Calculated properties

According to DFT-PBEsol, LaTaP2Cl2 (space group R-3m) (at 2 gigapascals) has a cell volume per atom of 21.4 Å3/atom.
At the PET-OMat-S (machine-learned potential) level, manganese aluminum boride MAB phase (+1% [100] uniaxial strain) shows a cell volume per atom of 9.1 Å3/atom. When unstrained Mn2AlB2 (Cmmm) is measured, the volume is 9.35 Å³/atom (diffraction).
At the SevenNet-0 (machine-learned potential) level, YCuOTe (space group Pmm2) shows a cell volume per atom of 21.9 Å3/atom.
At the PET-OMat-S (machine-learned potential) level, NaSr2SiI (space group P4mm) (+2% [001] uniaxial strain) shows a cell volume per atom of 44.8 Å3/atom.
According to DFT-PBE, Cd2SSe (space group R3m) (R3m ordering, 38% unlike pairs) has a cell volume per atom of 27.9 Å3/atom.
At the rev-vdW-DF2 level, Mo2SSe2Te (space group P3m1) (P3m1 order with 23% unlike pairs) shows a cell volume per atom of 21.0 Å3/atom.
According to DFT-PBE, AgSn2 (space group Fm-3m) has a cell volume per atom of 26.3 Å3/atom.
At the DFT-PBEsol level, WMo2C3 (space group P-6m2) (at 6 gigapascals) shows a cell volume per atom of 10.0 Å3/atom.